Within PBEsol, Y₃As₂Bi (space group P3̄m1, trigonal) (+1.6% biaxial strain in the (0001) plane) is found to have a cell volume per atom of 26 Å3/atom.
As measured, Ta2O5 (Pmmm) has a volume of 12.73 Å³/atom (diffraction). tantalum pentoxide (Ta₂O₅) (space group Cmmm, orthorhombic) (started as Cmmm) was studied in BEEF-vdW, where its cell volume per atom equals 14 Å3/atom.
Within PBEsol, Ti₂WAl₅ (space group Pmmm, orthorhombic) is found to have a cell volume per atom of 15 Å3/atom.
Within GFN1-xTB (tight binding), GeSi₅ (space group I4̄m2, tetragonal) (at 1 GPa) is found to have a cell volume per atom of 22 Å3/atom.
scandium(III) selenide (Sc₂Se₃) (space group Immm, orthorhombic) was studied in r²SCAN, where its cell volume per atom equals 25 Å3/atom.
Ti₂Ir (space group I4/mcm, tetragonal) was studied in HSE06, where its cell volume per atom equals 17 Å3/atom.
Within OFR2, double perovskite strontium aluminum niobate is found to have a cell volume per atom of 12 Å3/atom.
SnGeS₄ (space group P4̄2c, tetragonal) was studied in PBEsol, where its cell volume per atom equals 25 Å3/atom.